Computed values

Task: estimate the SCAN result for AlB2-type CrB2 (P6/mmm).
Answer: spin moment of Cr 1.90 μB
In the lab, it shows an ordered moment of 0.5 μB (hexagonal C32 (AlB2-type), single crystal, for Cr, neutron scattering).

Task: estimate the r2SCAN+D3 result for corundum-type Cr2O3.
Answer: spin moment of Cr 2.34 μB
As measured, Cr2O3 (R-3c) has an ordered moment of 2.8 μB (corundum, for Cr, neutron diffraction).

Q: What does optB86b-vdW give for CdCr2S4 thiospinel?
A: The spin moment of Cr is 2.72 μB.
In the lab, it shows an ordered moment of 3 μB (normal cubic spinel, single crystal, for Cr, 2 K, SQUID magnetometry).

Q: What does revPBE+D3 give for magnesiochromite (MgCr2O4)?
A: The spin moment of Cr is 2.35 μB.
When it is measured, the ordered moment is 2.63 μB (for Cr, 4.2 K).